{"formula": "Ta2MoGa2", "sg": "P4/mbm", "xc": "PET-OMAD-S (machine-learned potential)", "G_Hill [GPa]": 102.2, "Hill-averaged Young's modulus [GPa]": 261.2, "C11 [GPa]": 292.9, "C12 [GPa]": 179.3, "C13 [GPa]": 132.6, "C33 [GPa]": 291.2}
{"formula": "intermetallic Os₂Fe₄GaSn", "sg": "Amm2", "xc": "DFT-PBEsol", "longest Os bond length in the first coordination shell [Å]": 2.814}
{"formula": "PSb₂Te₃", "sg": "Cm", "xc": "rVV10", "mean atomic volume [Å^3/atom]": 32}
{"formula": "ordered Ge₀.₇₅Sn₀.₂₅Se₀.₅Te₀.₅", "sg": "P4/mmm", "xc": "DFT-PBEsol", "heat of formation [eV/atom]": -0.1}
{"formula": "trinickel tetrasulfide", "sg": "C2/m", "xc": "PET-MAD-S 1.6 (machine-learned potential)", "mean atomic volume [Å^3/atom]": 14, "measured": "Ni3S4 (Fd-3m): volume = 16.05 Å³/atom (diffraction)"}
{"formula": "AsGa₄NP₂", "sg": "P3m1", "xc": "SG4", "mean atomic volume [Å^3/atom]": 18}
{"formula": "zirconium vanadium silicide ZrVSi", "sg": "P6̄2m", "xc": "DFT-HSE06", "remark": "doubtful", "mean atomic volume [Å^3/atom]": 17, "measured": "ZrVSi (P4/nmm): volume = 16.41 Å³/atom (diffraction)"}
{"formula": "corundum-type In2O3", "sg": "R-3c", "case": "-1.5% uniaxial strain along [1-100]", "xc": "DFT-r2SCAN", "mean atomic volume [Å^3/atom]": 13, "measured": "unstrained In2O3 (R-3c): volume = 12.61 Å³/atom (diffraction)"}
{"formula": "intermetallic Mg₂CdY₃Cu₃", "sg": "Amm2", "case": "-2.25% biaxial strain parallel to (001)", "xc": "PET-OMAD-S (machine-learned potential)", "mean atomic volume [Å^3/atom]": 20}
{"formula": "indium vanadate", "sg": "Cmcm", "case": "at p = 15 GPa", "xc": "DFT-HSE06", "crystal density [g/cm³]": 5.845, "mean NN distance [Å]": 1.766, "shortest In–neighbor distance in the first coordination shell [Å]": 2.078, "longest In bond length in the first coordination shell [Å]": 2.143, "volumetric change [%]": -20.15, "measured": "InVO4 (phase not stated) at ambient pressure: density = 4.61 g/cm³ (crystalline phase)"}
{"formula": "MoPtB2", "sg": "Pnma", "xc": "DFT-PBEsol", "heat of formation [eV/atom]": -0.3}
{"formula": "Al₃CuNiPdZr₃", "sg": "P6̄", "xc": "DFT-r2SCAN", "heat of formation [eV/atom]": -0.7}
{"formula": "magnesium yttrium rhodium germanide MgYRh₂Ge₂", "sg": "P3̄m1", "xc": "DFT (LDA)", "calculated band gap [eV]": 0.0}
{"formula": "BaSrO2", "sg": "P-6m2", "case": "+2% uniaxial strain along [11-20]", "xc": "rigid-ion Morse (force field)", "mean atomic volume [Å^3/atom]": 19}
{"formula": "C8H5ClN4", "sg": "P-1", "case": "at 3 GPa", "xc": "rVV10", "mean atomic volume [Å^3/atom]": 9}
{"formula": "Ca₂Cu₃Ge₂P₂Pd", "sg": "C2", "xc": "BEEF-vdW", "calculated band gap [eV]": 0.0}
{"formula": "Cu₂S₂SeSi", "sg": "Imm2", "xc": "PET-OMAD-S (machine-learned potential)", "remark": "without LO-TO splitting", "highest Γ-point phonon frequency [cm⁻¹]": 525}
{"formula": "Ag₂GeS₂Se₂Sr", "sg": "P1", "case": "-3% biaxial strain parallel to (010)", "xc": "GW (G0W0@HSE06)", "calculated band gap [eV]": 1.4}
{"formula": "AsSe₄Y₅", "sg": "Immm", "xc": "HSE03", "mean density of states in a window of roughly ±0.2 eV centred on EF [states/eV per atom]": 0.409}
{"formula": "Y6As2SbBi3", "sg": "C2/m", "xc": "DFT-PBEsol", "mean atomic volume [Å^3/atom]": 28}
{"formula": "ordered Cd₀.₆Zn₀.₄Te", "sg": "Cm", "case": "(100) plane strained biaxially by +1.6%, remaining dimensions unchanged", "xc": "DFT-r2SCAN", "remark": "doubtful", "E(ε) − E(0) [meV per atom]": 4.451}
{"formula": "Al₂GeMnO₆", "sg": "R3", "xc": "rigid-ion Morse (force field)", "C44 [GPa]": 80.23, "polycrystalline Poisson's ratio ν (Hill average)": 0.296, "polycrystalline longitudinal sound velocity [km/s]": 8.341, "isotropic aggregate VS [km/s]": 4.492, "elastic-constant Debye temperature TD [K]": 708.5}
{"formula": "Ba3GeO", "sg": "Pm-3m", "xc": "MACE-MPA-0 (machine-learned potential)", "remark": "without LO-TO splitting", "highest Γ-point phonon frequency [cm⁻¹]": 160}
{"formula": "Cu2SiTe3", "sg": "Imm2", "case": "at 2 GPa", "xc": "DFT-HSE06", "mean atomic volume [Å^3/atom]": 25}